Computed values

crystal  symmetry  case  observed  theory  average volume per atom [Å³/atom]
Al₂Se₃  Pna2₁  uniaxial [100] strain of +1.6%  unstrained Al2Se3 (Cc): volume = 24.63 Å³/atom (diffraction)  PET-OMAD-S+D3(BJ) (machine-learned potential)  20.8